First-principles data

With GGA-PBEsol, we obtain for Zn3TlPAs2 (space group P-6m2, no. 187) ((0001) in-plane biaxial strain of +0.5%) (remark: doubtful) a mean in-plane stress (negative in compression) of 0.524 GPa.
With PET-OMat-S (machine-learned potential), we obtain for Zn8SSe4Te3 (space group P3m1, no. 156) an E_form of -0.60 eV per atom.
With rev-vdW-DF2, we obtain for SnMoSTe3 (space group P3m1, no. 156) (lattice parameters set to TiMoSTe3 values) an average nearest-neighbor distance of 2.756 angstrom and a mean distance d_avg of the 3 nearest atoms from the Sn site of 2.579 angstrom.
Calculations on FeCoB2 (space group Pmn21) with PET-OMat-S (machine-learned potential) yield a mean atomic volume of 7.9 A^3/atom.
With GGA-PBEsol, we obtain for TiZrC2 (space group P4/nmm) a mean atomic volume of 11.4 A^3/atom.
Experimentally, SnS2 (P-3m1) has a density of 4.5 g/cm³ (288 to 298 K). With GGA-PBEsol, we obtain for SnS2 (space group I4/m, no. 87) a unit cell dimension a of 13.09 angstrom, a cell parameter along the c axis of 3.716 angstrom, a mass density of 3.812 g cm⁻³, an average nearest-neighbor distance of 2.529 angstrom, a shortest center-to-vertex distance in the S coordination polyhedron of 2.511 angstrom and a distance from S to its farthest first-shell neighbor of 2.623 angstrom.
With GGA-PBE, we obtain for La3PbN (space group Pm-3m, no. 221) (external pressure of 1 GPa) a unit cell dimension a of 5.117 angstrom, a mass density of 7.905 g cm⁻³, an average nearest-neighbor distance of 2.771 angstrom and a mean distance d_avg of the 12 nearest atoms from the Pb site of 3.618 angstrom.
In the lab, RbAsF6 (R-3) shows a = 7.497 Å (single crystal, single-crystal X-ray diffraction). With GGA-PBE, we obtain for RbAsF6 (space group R-3, no. 148) a mass density of 3.372 g cm⁻³, an average nearest-neighbor distance of 1.941 angstrom, a unit cell dimension a of 7.782 angstrom, a cell parameter along the c axis of 7.729 angstrom and a mean distance d_avg of the 12 nearest atoms from the Rb site of 3.123 angstrom.
With GGA-PBE, we obtain for Ba2ZrFeO6 (space group Fm-3m, no. 225) (external pressure of 12 GPa) (remark: doubtful) an average DOS within approximately ±0.2 eV of the Fermi level of 0.364 states/eV per atom, a degree of spin polarisation around EF of -100 % and a maximum site-projected spin moment of 1.643 Bohr magnetons.
With GGA-PBEsol, we obtain for ThPtSn (space group F-43m, no. 216) (remark: doubtful) an orientationally averaged electronic relative permittivity εr,∞ of 25.56 and an isotropically averaged refractive index n(λ → ∞) of 5.056.
When H2CdO2 (P-3m1) is measured, the band gap is 4.45 eV (nanostructure, 40 nm, optical absorption). With GW (G0W0@PBE), we obtain for beta-H2CdO2 a calculated band-gap energy of 3.49 eV.
Calculations on MoSSe (space group P-3m1, no. 164) with PET-MAD-S 1.6+D3(BJ) (machine-learned potential) yield a bulk elastic modulus of 45 GPa.
Calculations on InBNAs (space group R3m, no. 160) with GGA-PBEsol yield a mean atomic volume of 14.8 A^3/atom.
With GGA-PBE, we obtain for MoGa2B2 (space group Imm2) a mean atomic volume of 12.8 A^3/atom.
Experimentally, unstrained ZnGeAs2 (chalcopyrite, I-42d) has a band gap of 1.15 eV (at Γ). Calculations on chalcopyrite ZnGeAs2 (space group I-42d, no. 122) (under biaxial strain of -1.5% in the (110) plane, other dimensions fixed) with HSE06@PBE yield a calculated smallest direct gap of 1.105 eV.
With GGA-PBE, we obtain for TaW2 (space group Fmmm, no. 69) ((001) in-plane biaxial strain of +0.75%) a distance from Ta to its farthest first-shell neighbor of 2.816 angstrom and an out-of-plane strain ε⊥ for the (001) orientation of -0.704 %.
Calculations on RuIr (space group P4/mmm) with r2SCAN meta-GGA yield a mean atomic volume of 13.9 A^3/atom.
Calculations on NiAs-type PtSn (space group P63/mmc, no. 194) with GGA-PBEsol (remark: without LO-TO splitting) yield a highest optical phonon frequency at Γ of 191 cm^-1.
Calculations on NbWSn2Te8 (space group P3m1) (at 6 GPa) with DFT-LDA yield an average DOS within approximately ±0.4 eV of the Fermi level of 0.547 states/eV per atom.
With PET-MAD-S 1.6 (machine-learned potential), we obtain for ordered Hf0.5Zr0.5N (space group P-6m2, no. 187) a wavenumber of the lowest-lying optical phonon at the Brillouin zone centre (negative if imaginary) of 154.6 cm^-1.
Calculations on ordered Mg0.5Zn0.5O (space group P-6m2, no. 187) ((10-10) in-plane biaxial strain of -1%) with PET-OMAD-S (machine-learned potential) yield a strain energy of 1.167 meV per atom and a mean in-plane stress (negative in compression) of -1.671 GPa.
Calculations on K4PtPdC4 (space group P-3m1, no. 164) with GGA-PBEsol yield a conduction-band effective mass of 0.31 mₑ.
Calculations on CuBS2 (space group I-42d, no. 122) ((001) in-plane biaxial strain of +2.4%) with GGA-PBEsol yield a hole eff. mass (directional harmonic avg.) of 0.633 mₑ, a strain energy of 8.321 meV per atom and a mean in-plane stress (negative in compression) of 3.959 GPa.
Experimentally, MnS (Fm-3m) has an ordered moment of 5 μB (α, for Mn, 4.2 K). Calculations on rock-salt MnS with DFT-LDA (remark: not the ground state) yield an average DOS within approximately ±0.2 eV of the Fermi level of 0.834 states/eV per atom, a mean carrier speed at the Fermi energy of 5.470 10⁵ m/s, a degree of spin polarisation around EF of -30.58 % and a maximum site-projected spin moment of 3.214 Bohr magnetons.